* PtClBr, sheet, two layers, parallel, Br over Br: r2SCAN+rVV10 electronic density of states near the Fermi level (within about 0.2 eV) 1.875 states/eV per atom
* silicon diselenide (Ibam, no. 72): MACE-MPA-0+D3(BJ) (machine-learned potential) atomic volume 29 A^3/atom; vs expt.: volume = 28.25 Å³/atom (diffraction)
* In6N2P2SbAs (P3m1, no. 156), SL with (m, n) = (1, 1): DFT-PBE (remark: doubtful: the k-mesh, or the interpolation on it, may be too coarse) mean bond length at the Sb site for 4-fold coordination 2.801 Å
* tin diselenide, free-standing 2D crystal, bilayer, parallel stacking, Se over Sn: DFT-r2SCAN ionization potential 6.3 eV
* ordered Hf0.5Zr0.5O2 (Pc, no. 7): DFT-r2SCAN effective mass of electrons 1.65 m_0
* MoWGe2Si2 (Amm2, no. 38), SL with (m, n) = (1, 1): DFT-r2SCAN electronic density of states near the Fermi level (within about 0.4 eV) 0.138 states/eV per atom
* Li2VSeS (Cmm2, no. 35), SL with (m, n) = (2, 2): DFT-PBE electronic density of states near the Fermi level (within about 0.4 eV) 0.490 states/eV per atom, spin polarization P close to the Fermi level 58.36 %, maximum spin magnetic moment on a single atom 2.352 Bohr magnetons
* ZrSnSe2S2 (P3m1), 4 + 4 superlattice: RPBE (remark: doubtful: the gap is so narrow that the bands may be inverted) effective mass of electrons 0.47 m_0
* CZTS (I-4, no. 82): MS2 (remark: doubtful: it includes the strain energy of another functional's geometry) formation enthalpy -0.4 eV/atom; vs expt.: formation enthalpy = -468 kJ/mol (at 298 K, by reaction calorimetry from simple sulphides)
* BaSrMn2O6 (P-3m1), 2 + 2 superlattice: DFT (LDA) (remark: not the ground state; doubtful: it includes the strain energy of another functional's geometry) formation enthalpy -2.7 eV/atom
* Zn4SSe2Te (I-42m, no. 121): DFT-PBE formation enthalpy -0.7 eV/atom
* CoNiCu2 (P4mm, no. 99): RPBE electronic density of states near the Fermi level (within about 0.4 eV) 0.823 states/eV per atom, spin polarization P close to the Fermi level -59.11 %, maximum spin magnetic moment on a single atom 1.756 Bohr magnetons
* ordered Hf0.5Zr0.5N (C2/m, no. 12): DFT-PBE electronic density of states near the Fermi level (within about 0.4 eV) 0.307 states/eV per atom
* MoWS2Se2 (P-6m2, no. 187), SL with (m, n) = (1, 1): GW (G₀W₀@PBE) theoretical E_gap 1.1 eV; vs expt.: MoWS2Se2 (alloy, P63/mmc): optical gap = 1.74 eV (nanostructure, UV-Vis absorbance)
* alpha-ThSi2-type lanthanum digermanide: PET-MAD-S 1.6 (machine-learned potential) formation enthalpy -0.7 eV/atom
* zirconium disulfide, free-standing 2D crystal, parallel-stacked bilayer, S on top of S: DFT-r2SCAN electron affinity 5.4 eV
* ordered Mg0.5Hg0.5O (P3m1, no. 156): DFT-r2SCAN formation enthalpy -1.5 eV/atom
* SrPbPI, free-standing 2D crystal, double layer, interlayer rotation 180°, Pb at the Sr top site: r2SCAN+rVV10 (remark: doubtful) work function Φ 6.2 eV
* Ga2ScAlAs4 (Pc, no. 7), SL with (m, n) = (2, 2): DFT-PBE density 4.215 g cm⁻³, ⟨d_NN⟩ 2.507 Å, lattice parameter a 7.194 Å, unit-cell parameter b 8.327 Å, lattice parameter c 7.129 Å, ∠(a, c) of the conventional cell 109.5 °
* TiMoGe2 (P-6m2, no. 187): DFT (LDA) electronic density of states near the Fermi level (within about 0.4 eV) 0.677 states/eV per atom
* In3AlN2Sb2 (Pmm2, no. 25): revTPSS electronic density of states near the Fermi level (within about 0.4 eV) 0.321 states/eV per atom
* SnMgSi2N4 (Cm, no. 8): PET-OMAD-S (machine-learned potential) formation enthalpy -0.8 eV/atom
* hP12-tungsten diboride: DFT-PBEsol theoretical E_gap 0.0 eV; vs expt.: band gap = 0 eV (metallic, no gap)
* Pb2HfZrO6 (P4mm, no. 99), SL with (m, n) = (1, 1): DFT-PBE (remark: doubtful: it includes the strain energy of another functional's geometry) formation enthalpy -2.5 eV/atom
* gallium selenide, free-standing 2D crystal, bilayer, 0° twist, Se at the hollow site: DFT-r2SCAN theoretical E_gap 1.9 eV
* ordered Sn0.5Ge0.5 (R-3m, no. 166): PET-OMAD-S (machine-learned potential) atomic volume 29 A^3/atom
* Bi3N4, free-standing 2D crystal: DFT (LDA) work function Φ 6.5 eV
* Pt2BiSn (P-6m2, no. 187): PET-OMAD-S (machine-learned potential) stiffness matrix element C44 37.33 GPa, highest Gamma-point phonon wavenumber of the calculated cell 178.7 cm⁻¹
* scandium niobate (Cmmm, no. 65): PBE0 theoretical E_gap 4.3 eV; vs expt.: ScNbO4 (monoclinic wolframite-type, P2/c): band gap = 4.8 eV (powder, UV-vis diffuse reflectance)
* ZrSSe, free-standing 2D crystal, two monolayers stacked with a 180° twist, sulfur above sulfur: DFT (LDA) theoretical E_gap 0.4 eV
* MoSTe, free-standing 2D crystal, double layer, interlayer rotation 180°, Te at the S top site: PBE+D3(BJ) theoretical E_gap 0.0 eV
* indium monoselenide, free-standing 2D crystal: optB86b-vdW formation enthalpy -0.4 eV/atom